NaScP2O7 (P21/c): calculated and measured properties

Volume: experiment: 13.09 Å³/atom (293 K, diffraction) | calculated: r2SCAN+rVV10 12.64 Å³/atom; DFT-r2SCAN 12.85 Å³/atom